Simulation summary

cubic silver tin antimonide AgSnSb (F-43m, No. 216) was studied in PBEsol+D3, where its longitudinal sound velocity vl (polycrystalline) equals 3.448 km s⁻¹, its aggregate shear-wave velocity VS equals 1.364 km s⁻¹ and its ΘD (elastic) equals 158.0 K.
cubic BeO2 (beryllium peroxide) (Pa-3, No. 205) was studied in B1WC, where its calculated smallest valence-to-conduction band gap at the same k-point equals 6.339 eV.
Within GGA-PBEsol, orthorhombic rubidium lithium bromide RbLiBr2 (Immm, No. 71) (-1.5% uniaxial strain along [100]) is found to have a volume per atom of 30.4 A^3/atom. In experiments on unstrained RbLiBr2 (Cmcm), the volume is 31.56 Å³/atom (diffraction).
Li6SbAs (P4/nmm) (2 + 2 superlattice) was studied in PET-MAD-S 1.6+D3(BJ) (machine-learned potential), where its bulk modulus B equals 38 GPa.
trigonal rubidium mercury scandium fluoride RbHgScF6 (P312, No. 149) was studied in HSE, where its calculated band gap equals 5.40 eV.
Within AM05, tetragonal BaCuSn3 intermetallic (I4mm, No. 107) is found to have a density of states within about 0.2 eV of the Fermi energy of 0.271 states/eV per atom, a shear modulus (VRH average) of 25.85 GPa, an isotropic Young's modulus in the Voigt–Reuss–Hill (VRH) scheme of 66.91 GPa, an elastic constant C11 of 79.61 GPa, an elastic constant C12 of 48.89 GPa and an elastic constant C13 of 35.33 GPa.
hexagonal silver copper vanadium oxide AgCuV2O4 (P-6m2, No. 187) was studied in PET-OMat-S (machine-learned potential) (remark: doubtful: it relaxed to a cell whose proportions differ from the given one's by over 8%), where its elastic constant C44 equals 17.20 GPa, its Poisson's ratio (Voigt–Reuss–Hill average) equals 0.390, its longitudinal sound velocity vl (polycrystalline) equals 5.653 km s⁻¹, its aggregate shear-wave velocity VS equals 2.397 km s⁻¹ and its ΘD (elastic) equals 348.5 K.
tetragonal WRh2Al3 intermetallic (P4/mmm, No. 123) was studied in PET-MAD-S 1.6 (machine-learned potential) (remark: without LO-TO splitting), where its ω_max(Γ) equals 400 cm-1.
orthorhombic BaAlAuGa2 intermetallic (Imm2, No. 44) was studied in HSE, where its density of states within about 0.2 eV of the Fermi energy equals 0.345 states/eV per atom.
Within GGA-PBEsol, tetragonal sodium cadmium tin oxide Na2CdSnO4 (I-4, No. 82) is found to have a hole effective mass mh* harmonically averaged over directions of 1.493 m_0.
Within r²SCAN, tetragonal yttrium zirconium phosphide YZrP2 (P4/mmm, No. 123) is found to have a ρab (phonon-limited, 300 K) of 33.47 micro-ohm cm, a phonon contribution to the c-axis resistivity at room temperature of 19.23 micro-ohm cm, an electron-phonon coupling parameter of 0.526 and a mean free path le of conduction electrons at room temperature of 6.047 nm.
tetragonal Rb2AsBr5 (I4mm, No. 107) was studied in PBEsol+D3(BJ), where its calculated smallest valence-to-conduction band gap at the same k-point equals 2.791 eV.
monoclinic Ag2SiSe3 (P21/c, No. 14) (-1.2% uniaxial strain along [010]) was studied in HSE (remark: without LO-TO splitting), where its ω_max(Γ) equals 471 cm-1.
Within GGA-PBEsol, trigonal La2S3 (lanthanum sesquisulfide) (P-3m1, No. 164) is found to have a volume per atom of 25.6 A^3/atom. In the lab, La2S3 (Pnma) shows a volume of 25.78 Å³/atom (diffraction).
trigonal Ba4B2O6BrCl (P3m1, No. 156) was studied in LAK (remark: doubtful: it includes the strain energy of another functional's geometry), where its formation energy per atom equals -3.06 eV atom⁻¹.
Within HSE, monoclinic SrInBi2 intermetallic (C2/m, No. 12) is found to have a volume per atom of 31.1 A^3/atom.
Within r²SCAN, monoclinic chromium gallium vanadium oxide CrGaV2O8 (C2/m, No. 12) is found to have a maximum local spin moment of 2.504 μ_B.
Within PET-OMat-S (machine-learned potential), cubic CrC (chromium monocarbide) (Fm-3m, No. 225) is found to have a volume per atom of 8.4 A^3/atom.
cubic scandium rhodium copper silicide ScRhCuSi (F-43m, No. 216) was studied in HSE, where its softest optical mode frequency at q = 0 (negative if unstable) equals 90.09 cm-1.
Within HSE, monoclinic tin silicide SnSi3 (Cm, No. 8) (on the lattice of GeSi3) is found to have a calculated smallest valence-to-conduction band gap at the same k-point of 0.851 eV.
hexagonal niobium vanadium phosphide NbVP (P-62m, No. 189) was studied in WC, where its density of states within about 0.2 eV of the Fermi energy equals 0.518 states/eV per atom.
Within DFT-LDA, orthorhombic GaBNP (Pmc21, No. 26) is found to have a volume per atom of 11.6 A^3/atom.
Within GGA-PBEsol, Na2ZnSiSe2S2 (C2) is found to have a crystal density of 3.289 g/cm3, a nearest-neighbor distance averaged over all atoms of 2.367 Å, a lattice parameter a of 8.766 Å, a length of lattice vector b of 8.719 Å, a lattice parameter c of 6.403 Å and a conventional unit cell angle β of 131.8 degrees.
Within BEEF-vdW, D022 VPt3 (I4/mmm, No. 139) (+1% biaxial strain in the (100) plane) is found to have a magnetization M of 0.19 μ_B/atom. As measured, unstrained VPt3 (I4/mmm) has a saturation moment per atom of 0.025 μB (4.2 K, high-field magnetization to 150 kOe).
AgSbS (Pmn21) was studied in GGA-PBEsol, where its ΘD (elastic) equals 172.3 K.
trigonal nickel copper arsenide NiCuAs2 (P-3m1, No. 164) was studied in HSE, where its bulk modulus B equals 113 GPa.
hexagonal CaHOBr (P63mc, No. 186) was studied in HSE, where its softest optical mode frequency at q = 0 (negative if unstable) equals 46.87 cm-1.
orthorhombic vanadium tantalum molybdenum silicide V2TaMoSi4 (Pmm2, No. 25) was studied in DFT-LDA (remark: doubtful: it includes the strain energy of another functional's geometry), where its formation energy per atom equals -0.34 eV atom⁻¹.
Within r²SCAN, rhombohedral Ga2Al5P4Sb3 (R3m, No. 160) (+1.5% biaxial strain in the (11-20) plane) is found to have a lattice parameter a of 4.112 Å, a lattice parameter c of 71.23 Å, a crystal density of 3.689 g/cm3, a nearest-neighbor distance averaged over all atoms of 2.458 Å, a minimum first-shell distance around Sb of 2.579 Å and a maximum first-shell bond length around antimony of 2.689 Å.
Within WC, HfZrMo4 (F-43m) is found to have a density of states within about 0.2 eV of the Fermi energy of 0.545 states/eV per atom.
tetragonal Ba4PBiO (I4mm, No. 107) was studied in HSEsol, where its bulk modulus B equals 39 GPa.
Within PET-MAD-S 1.6 (machine-learned potential), tetragonal MgTi2Zr intermetallic (P4mm, No. 99) is found to have an elastic constant C44 of 52.19 GPa, a Poisson's ratio (Voigt–Reuss–Hill average) of 0.330, a longitudinal sound velocity vl (polycrystalline) of 5.008 km s⁻¹, an aggregate shear-wave velocity VS of 2.521 km s⁻¹ and a ΘD (elastic) of 309.7 K.